We ran DFT-r2SCAN on Cl substituting for S (site 2 of 5) in a sheet of Hf2Zr3S10 (1 in 20) (remark: doubtful) and found that its net spin moment of the cell is 0.333 μB and its largest spin moment on one atom is 0.037 μB.
Measurements on Mg1 O2 Zn1 (alloy, P63mc) find a band gap of 4.5 eV (film). When Mg1 O2 Zn1 (Pmc21) is calculated with GW (G0W0@PBEsol), the calculated band gap is 3.6 eV.